DFT results

| formula | symmetry | system | theory | remark | result | measured |
|---|---|---|---|---|---|---|
| LiFeF4 | Cmmm | - | DFT (PBEsol) | not the ground state | largest atomic spin magnetic moment 4.046 μB | - |
| NbTiN2 | P4/mmm | -2% (100) biaxial strain | MACE-MPA-0 (machine-learned potential) | - | cell volume per atom 10.1 Å^3/atom | - |
| Be3MnAu3Hg | R3 | -1.5% (0001) biaxial strain | DFT (PBEsol) | - | cell volume per atom 13.8 Å^3/atom | - |
| zinc-blende InP | F-43m | -0.5% biaxial strain in the (001) plane | PBEsol+D3(BJ) | - | cell volume per atom 25.1 Å^3/atom | unstrained InP (F-43m): volume 25.27 Å³/atom (diffraction) |
| HfTiSe2Te2 | - | sheet | DFT (PBE) | - | mean density of states in a window of roughly ±0.2 eV centred on E_F 0.260 states/eV per atom | - |
| Lu4In4AlGaN10 | Pm | - | DFT (PBE) | - | calculated bandgap 1.35 eV | - |
| CdO | - | two-dimensional structure | HSE06 hybrid DFT | doubtful: the step to a band edge, which was taken from another method's bands, may not hold here | ionization potential (IP) 5.31 eV | - |
| Nb2W2Se5Te3 | P3m1 | - | LDA (VWN) | - | mean density of states in a window of roughly ±0.4 eV centred on E_F 0.433 states/eV per atom | - |
| Fe4Co | Fmmm | +1% uniaxial deformation along [010] | DFT (PBE) | - | net magnetic moment μ 2.30 Bohr magnetons per atom | - |
| TaTe2 | - | two-dimensional structure | DFT (PBEsol) | - | lowest q = 0 optical phonon frequency ν_opt (minus sign if imaginary) 108.8 cm^-1 | - |
| Ge2SnZrO6 | Fm-3m | - | r2SCAN+rVV10 | doubtful | direction-averaged hole mass m_h (harmonic mean) 1.527 m₀ | - |
| Rb2O6BrCl | Cm | - | WC | - | direction-averaged hole mass m_h (harmonic mean) 2.288 m₀ | - |